## KBaScPoO6 (P4/nmm)
r²SCAN results
average volume per atom: 14 Å^3/atom

## AgI (C2/c, no. 15)
HSE06+D3 results
average volume per atom: 30 Å^3/atom
experimental value: AgI (P6mm): volume 34.45 Å³/atom (diffraction)

## Ag2CuPS4 (P-421m)
HSE results
average volume per atom: 20 Å^3/atom

## Sc3HfZrCN4 (R3m)
r²SCAN results
average volume per atom: 12 Å^3/atom

## Cu2Mo2O7 (P-1, no. 2)
r2SCAN+U results
average volume per atom: 12 Å^3/atom

## Ca2U2O7 (Fd-3m)
r²SCAN results
average volume per atom: 15 Å^3/atom

## ordered WSe0.5S1.5 (Cmce, no. 64)
r²SCAN results
average volume per atom: 20 Å^3/atom

## Mg2ZnO3 (Immm, no. 71)
r2SCAN+rVV10 results
average volume per atom: 9 Å^3/atom